At the rev-vdW-DF2 level, ReTe₂ [P6₃/mmc] shows a ΔEf of 0.2 eV/atom. At the HSE06 level, UMn₂Ge₂ [I4/mmm] ((001) in-plane biaxial strain of +3.6%) (remark: doubtful) shows a volume of 20 Å3/atom. When unstrained UMn2Ge2 (I4/mmm) is measured, the volume is 17.12 Å³/atom (diffraction). At the PBEsol level, Li4CdN2 [C2/m] (remark: doubtful: it relaxed to a cell whose proportions differ from the given one's by over 8%) shows a hole effective mass mh* harmonically averaged over directions of 1.163 m0, a Voigt–Reuss–Hill shear modulus of 42.49 GPa, a modulus of elasticity (Hill average) of 105.3 GPa, an elastic constant C11 of 122.4 GPa and an elastic constant C12 of 24.96 GPa. According to r2SCAN, In₅GaN₃As₃ [P3m1] (under 5 GPa) has a volume of 16 Å3/atom. According to GFN1-xTB (tight binding), Ga2AlP2As [I4/mmm] has a bulk modulus of 81 GPa. At the PBEsol level, YbFCl [P4/nmm] (under 6 GPa) (remark: doubtful: two programs disagree under PBEsol) shows a volume of 14 Å3/atom. According to TM, Co₃Cu₃Sn₂ [Pmmm] (remark: doubtful: it includes the strain energy of another functional's geometry) has a ΔEf of 0.0 eV/atom. At the r2SCAN level, ordered Nb₃In₀.₅Ga₀.₅ [Pm-3] (remark: doubtful: the cell's symmetry or starting geometry may have kept it from a lower structure) shows a shortest center-to-vertex distance in the Nb coordination polyhedron of 2.543 Å and a maximum first-shell Nb–neighbour separation r_max of 3.205 Å.